At the r²SCAN+D4 level, Cs6TeSF2 in Fm-3m shows a volume per atom of 37.6 Å3/atom.

According to PBEsol+D3(BJ), K4ZnAsP in R3m has a volume per atom of 32.0 Å3/atom.

In experiments on CaCd2P2 (P-3m1), the volume is 22.28 Å³/atom (diffraction). According to r2SCAN meta-GGA, CaCd2P2 in P-3m1 has a volume per atom of 22.5 Å3/atom.

At the r2SCAN meta-GGA level, ordered Zr0.5Ti0.5Si2 in F222 shows a volume per atom of 15.4 Å3/atom.